First-principles data

Crystal; Symmetry; System; Theory; Remark; V/N [A^3/atom]; measured
Ba2CaTaO6; C2/m; -; MS1; -; 15.6; -
HfIr6Ge6; P6/mmm; -; r²SCAN; -; 15.7; -
CdAl4Sb4Se; R3m; -1.2% uniaxial strain along [11-20]; r²SCAN; -; 29.2; -
La3Pt3InGaSn; Pm; -1.5% biaxial strain in the (100) plane; HSE06; -; 22.7; -
Sr2MgHg3; Cm; -; PBEsol; -; 27.6; -
MoNiAg2Al6; Amm2; -; PBEsol; -; 14.8; -
MgVN2; P63/mmc; -; AM05; -; 9.0; -
C18H16Se2; P21/c; -; r²SCAN+D3(BJ); -; 10.3; -
Sr2RuAlO6; Fm-3m; +1% biaxial strain in the (001) plane; BEEF-vdW; not the ground state; 12.0; -
WCo2Ni; I-4m2; -; r²SCAN; -; 11.7; -
UAsTe; P4/nmm; -; HSE06; doubtful: the cells may be in different spin or electronic states, so their differences needn't come from the stated change; 26.0; volume = 25.36 Å³/atom (diffraction)
KBaP; F-43m; +1.2% biaxial strain in the (110) plane; PBEsol; -; 36.3; -